Computed values

| Formula | Space group | Case | Method | Remark | Result | experimental value |
|---|---|---|---|---|---|---|
| antiperovskite Ca3PbO | Pm-3m | P = 1 GPa | PBEsol | - | mean atomic volume 21.8 Å³ per atom | Ca3PbO (Pm-3m) at ambient pressure: volume = 22.77 Å³/atom (diffraction) |
| monoclinic NaOH | P21/m | +2% biaxial strain in the (001) plane | r2SCAN | - | minimum optical phonon frequency ω_min at the Γ point (imaginary modes negative) -270.8 cm^-1; average high-frequency dielectric constant 2.235; n_∞ (orientational average) 1.495 | unstrained NaOH (orthorhombic, Cmcm): refractive index = 1.457 (at 589 nm, least principal value) |
| orthorhombic hafnium nickel silicide Hf3Ni2Si3 | Cmcm | -2% equibiaxial strain in (001) | PET-OMat-S (machine-learned potential) | - | mean atomic volume 14.9 Å³ per atom | unstrained Hf3Ni2Si3 (Cmcm): volume = 15.35 Å³/atom (diffraction) |
| Ti4CN | I-4m2 | +1% uniaxial strain along [100] | PET-MAD-S 1.6 (machine-learned potential) | - | mean atomic volume 13.0 Å³ per atom | - |
| trigonal hafnium vanadium telluride Hf3V2Te10 | P-3m1 | - | PBE+D3(BJ) | - | density 8.031 g/cm3; average nearest-neighbor distance 2.798 Å; a-axis lattice constant 3.778 Å; unit-cell parameter c 32.01 Å; avg. NN distance at the Te site (3 neighbors) 2.798 Å | - |
| rhombohedral ordered HgS0.8Se0.2 | R3m | - | PBE+D3 | doubtful: it includes the strain energy of another functional's geometry | ΔE_f -0.17 eV per atom | - |
| trigonal ordered SnS0.5Se0.5 | P3m1 | - | WC | without LO-TO splitting | top zone-centre optical mode 213 cm^-1 | - |
| MgTiO3 | P4mm | - | SCAN | doubtful | orientationally averaged effective hole mass (harmonic average) 1.380 m₀ | - |
| BaH2 | P63/mmc | - | MACE-MPA-0+D3(BJ) (machine-learned potential) | - | ΔE_f -0.62 eV per atom | BaH2 (distorted PbCl2 type, Pnma): formation enthalpy = -40.9 kcal/mol |
| trigonal rubidium lithium iron fluoride Rb2LiFeF6 | P-3m1 | - | HSEsol | - | calculated band gap 4.91 eV | - |
| orthorhombic tantalum rhenium molybdenum sulfide Ta2ReMoS8 | Pmm2 | - | PBE+D3(BJ) | - | near-Fermi-level density of states (DOS, window half-width ≈ 0.4 eV) 0.499 states/eV per atom | - |
| rhombohedral BiSbTe3 | R3m | uniaxial strain ε = +0.75% along [11-20] | PET-MAD-S 1.6+D3(BJ) (machine-learned potential) | - | E(ε) − E(0) 0.237 meV/atom; longitudinal stress in uniaxial tension (+) or compression (−) 0.296 GPa | - |